DFT (r2SCAN) run on Fe6CoPt (space group P4/mmm) finished: elastic tensor component C11 = 341 GPa, elastic tensor component C12 = 98.3 GPa, elastic tensor component C13 = 157 GPa, elastic tensor component C33 = 285 GPa, elastic tensor component C44 = 120 GPa, elastic tensor component C66 = 65.3 GPa
DFT (r2SCAN) run on Ti3Rh (space group Immm) finished: ρλ along the worst axis = 23.7 ×10⁻¹⁶ Ω m²
r2SCAN+rVV10 run on Tl4U3PuSe8 (space group R-3m) finished: Tl 6s PDOS per atom integrated over occupied states = 1.9, barycentre of the filled part of the Tl 6s band referenced to the Fermi energy = -5.77 eV, Tl 6p PDOS per atom integrated over occupied states = 0.9, U 6d PDOS per atom integrated over occupied states = 2.0, U 5f PDOS per atom integrated over occupied states = 3.1, barycentre of the filled part of the U 5f band referenced to the Fermi energy = -0.63 eV
DFT (r2SCAN) run on ScAgSn (space group F-43m) finished: average volume per atom = 22.7 Å^3/atom; vs measured: ScAgSn (P-62m): volume 20.94 Å³/atom (293 K, diffraction)